[SOGGA] HfPtNiIn (F4̄3m, #216): energy of formation = -0.65 eV per atom
[PET-OMat-S (machine-learned potential)] CoGa (P2₁3, #198) (remark: without LO-TO splitting): top optical phonon = 283 cm⁻¹
[PBEsol] SnS2 (Fd-3m), +1.8% shear strain between [001] and [110] (remark: doubtful): mean electronic relative permittivity = 7.322, long-wavelength refractive index (mean over directions) = 2.706 [experiment: unstrained SnS2 (P-3m1): electronic permittivity = 7.6 (in the basal plane), refractive index = 2.16 (at 589 nm, least principal value)]
[GFN1-xTB (tight binding)] TiSi₅C₆ (P3m1, #156) (remark: without LO-TO splitting): top optical phonon = 793 cm⁻¹
[SevenNet-0 (machine-learned potential)] BeHg₃Te₄ (P3m1, #156): bulk modulus = 39 GPa
[PBEsol] BaRh₃Al₂ (P6/mmm, #191), lattice parameters set to BaRh₃Sn₂ values: calculated band gap = 0.00 eV
[PET-OMAD-S (machine-learned potential)] AgAl₃As₂Se₂ (P4̄m2, #115) (remark: without LO-TO splitting): top optical phonon = 388 cm⁻¹
[HSE06] SrFe₂S₄ (I4/m, #87), lattice parameters set to BaFe₂S₄ values: calculated band gap = 2.51 eV
[PBEsol] LaCuO₂ (P6₃/mmc, #194): shear modulus (Hill average) = 26.23 GPa, Young's modulus (Hill average) = 72.94 GPa, elastic constant C11 = 164.5 GPa, elastic constant C12 = 72.23 GPa, elastic constant C13 = 80.81 GPa, elastic constant C33 = 207.8 GPa
[r2SCAN+rVV10] K₂Pb₂S₃ (C2/m, #12): mean electron mass = 0.79 electron masses
[rVV10] Ti2Pt2S3Se5 (Pm), +0.75% uniaxial strain along [001]: density of states within about 0.4 eV of the Fermi level = 0.306 states/eV per atom, energy relative to the unstrained cell = 0.089 meV/atom, uniaxial stress, positive in tension = 0.214 GPa
[PET-OMat-S (machine-learned potential)] ZrSc₃Fe₂Pd₂ (I4mm, #107): shear modulus (Hill average) = 45.05 GPa, Young's modulus (Hill average) = 119.5 GPa, highest zone-centre vibration of the computed cell = 286.1 cm⁻¹, energy of mixing from Zr2FePd and Sc2FePd in the P4/mmm structure = -19.97 meV/atom, Poisson's ratio (Hill average) = 0.326, longitudinal speed of sound in a polycrystal = 5.059 km/s
[HSE06] CaBi₂HfO₆ (R3, #146), -3.6% (0001) biaxial strain: volume = 14.5 Å³ per atom
[r2SCANh] Hg₅S₂Te₃ (Imm2, #44): calculated band gap = 0.00 eV
[PBEsol] MnPd₂Cu (Fm3̄m, #225): volume = 13.6 Å³ per atom
[PET-OMat-S (machine-learned potential)] Mg₂Hg₂RhNi (C2, #5): volume = 20.0 Å³ per atom
[r2SCAN] YInCu2Te4 (P2/m): density = 6.200 g/cm³, mean distance to the nearest neighbour = 2.685 Å, lattice constant a = 7.086 Å, lattice constant b = 4.309 Å, lattice constant c = 7.411 Å, β of the conventional cell = 95.34 °
[PET-OMat-S (machine-learned potential)] Ca₄As₂HI (R3̄m, #166): shear modulus (Hill average) = 14.73 GPa, Young's modulus (Hill average) = 37.74 GPa, elastic constant C11 = 59.66 GPa, elastic constant C12 = 25.62 GPa, elastic constant C13 = 22.40 GPa, elastic constant C33 = 26.22 GPa
[r2SCAN] iron disilicide (FeSi₂) (I4/mcm, #140) (remark: not the ground state): calculated band gap = 0.00 eV [experiment: FeSi2 (beta (orthorhombic), Cmce): band gap = 0.81 eV (single crystal, 4 K, optical transmission)]
[PBEsol] rutile tin(IV) oxide (P4₂/mnm, #136), +1.2% axial strain in the [001] direction: volume = 12.3 Å³ per atom [experiment: unstrained SnO2 (P42/mnm): volume = 11.92 Å³/atom (diffraction)]
[PBEsol] TiV₅ (P3̄m1, #164) (remark: without LO-TO splitting): top optical phonon = 278 cm⁻¹
[r2SCAN] Rb2PdAsP (P21/m), +2.4% biaxial strain in the (001) plane, other dimensions held: mean distance to the nearest neighbour = 2.780 Å, shortest distance from P to its first shell of neighbours = 2.292 Å, longest distance from P to its first shell of neighbours = 2.411 Å
[HSE06+D3(BJ)] vulcanite cupric telluride (Pmmn, #59) (remark: doubtful): density of states within about 0.2 eV of the Fermi level = 0.283 states/eV per atom
[PBEsol] Sc₃Sb₂Se (Immm, #71) (remark: without LO-TO splitting): top optical phonon = 250 cm⁻¹
[HSE06] Mo₈SiGe₃ (P422, #89): bulk modulus = 243 GPa
[HSE06] WAg₂Cu (P4/mmm, #123): calculated band gap = 0.00 eV
[rVV10] V₂SSe₂Te (P3m1, #156): energy of formation = -0.62 eV per atom
[SCAN+rVV10] VPt₂Se₄Te₂ (C2/m, #12): volume = 22.5 Å³ per atom
[LDA] GaBP₂ (P4̄m2, #115), uniaxial ε_[100] = +1.6%, ε⊥ = 0: energy relative to the unstrained cell = 2.795 meV/atom, uniaxial stress, positive in tension = 3.665 GPa
[PBEsol] Li₂HgGeTe₄ (I4̄2m, #121): hole mass (harmonic mean over directions) = 0.211 m_e, shear modulus (Hill average) = 9.03 GPa, Young's modulus (Hill average) = 24.52 GPa, elastic constant C11 = 41.65 GPa, elastic constant C12 = 28.66 GPa
[r2SCAN] wurtzite ZnO (P63mc), +1% uniaxial strain along [1-100], other dimensions held: mean distance to the nearest neighbour = 1.977 Å, shortest distance from Zn to its first shell of neighbours = 1.977 Å, longest distance from Zn to its first shell of neighbours = 1.985 Å
[PBEsol] Ga₄AsP₂Sb (I4̄, #82): Vickers hardness (empirical estimate) = 6.638 GPa, longitudinal speed of sound in a polycrystal = 5.121 km/s, transverse speed of sound in a polycrystal = 2.984 km/s, elastic Debye temperature = 348.6 K